First-principles data

We ran r²SCAN+rVV10 on RbNaCdSe2 [I-4m2] and found that its E_f is -1.1 eV/atom.
We ran DFT (PBE) on FeCo3B [Cmcm] and found that its cell volume per atom is 10 Å3/atom.
We ran DFT (r2SCAN) on PbOs2O6 [R-3m] and found that its maximum local moment m_max is 0.90 μ_B, its magnetisation μ0M is 0.00 T and its FM stabilisation energy against the most favourable competing order is -137 meV per magnetic atom.
We ran r²SCAN+rVV10 on Mn3Rh4Sb3 [Imm2] and found that its maximum local moment m_max is 4.01 μ_B, its magnetisation μ0M is 0.85 T, its spin polarization ratio at the Fermi energy (absolute value) is 39 % and its FM stabilisation energy against the most favourable competing order is 54.8 meV per magnetic atom.
When KTaWO6 [P4_1] is calculated with DFT (r2SCAN), the E_f is -2.7 eV/atom.
We ran r²SCAN+rVV10 on K2Mn2CrS4 [Ibam] and found that its density is 3.03 g/cm³ and its E_coh is 3.95 eV/atom.
We ran DFT (r2SCAN) on MnFe2CoRh2 [P-3m1] and found that its maximum local moment m_max is 3.77 μ_B, its magnetisation μ0M is 2.06 T, its spin polarization ratio at the Fermi energy (absolute value) is 25 % and its FM stabilisation energy against the most favourable competing order is 126 meV per magnetic atom.
We ran DFT (r2SCAN) on KCr5O2N4 [P-3m1] and found that its E_f is -1.3 eV/atom.
When TlAuTe [P2_13] is calculated with r²SCAN+rVV10, the E_f is -0.1 eV/atom.
When beta-zirconium nitride chloride is calculated with hybrid DFT (HSE06), the calculated energy band gap is 2.8 eV. As measured, it has a band gap of 2.5 eV.
We ran hybrid DFT (HSE06) on CsTmZnSe3 [Cmcm] (remark: 4f levels left out) and found that its calculated energy band gap is 3.1 eV.
We ran DFT (r2SCAN) on Li2CoO3 [C2/m] and found that its E_f is -1.7 eV/atom.
When LiBeAs [P6_3mc] is calculated with DFT (r2SCAN), the density is 3.76 g/cm³, the energy above the lowest-energy combination of other phases is 28 meV atom⁻¹ and the E_coh is 3.30 eV/atom. As measured, LiBeAs (ZrSiS type, P4/nmm) has a density of 3.41 g/cm³ (single crystal).
We ran hybrid DFT (HSE06) on Be5BCN3 [P-6m2] and found that its E_f is -0.8 eV/atom.
When Zr3Si2B4 [Immm] is calculated with DFT (PBE), the cell volume per atom is 13 Å3/atom.
When AgRuO3 [Pnma] is calculated with DFT (r2SCAN), the E_f is -0.7 eV/atom.
We ran r²SCAN+rVV10 on Na2Ni2Pd3S6 [Immm] and found that its density is 4.98 g/cm³ and its E_coh is 4.02 eV/atom.
When KAlAs2S5 [C2] is calculated with r²SCAN+rVV10, the cell volume per atom is 26 Å3/atom.
We ran HSEsol on MoSCl [F-43m] and found that its magnetization M is 0.0 μB/atom.
When SrSeO3 [P21/c] is calculated with DFT (PBE), the E_f is -1.9 eV/atom. Experimentally, SrSeO3 (phase not stated) has a formation enthalpy of -250.4 kcal/mol (298 K).
We ran HSEsol on KAgTe [P4/nmm] and found that its E_f is -0.7 eV/atom.
We ran DFT (r2SCAN) on AcBeSi [P6_3/mmc] and found that its shear modulus G is 63 GPa and its elastic modulus is 148 GPa.
We ran r²SCAN+rVV10 on AuAl5Po8 [P-42m] and found that its cell volume per atom is 34 Å3/atom.
When Tl2Cu2TiS4 [P42/mcm] is calculated with r²SCAN+rVV10, the cell volume per atom is 22 Å3/atom.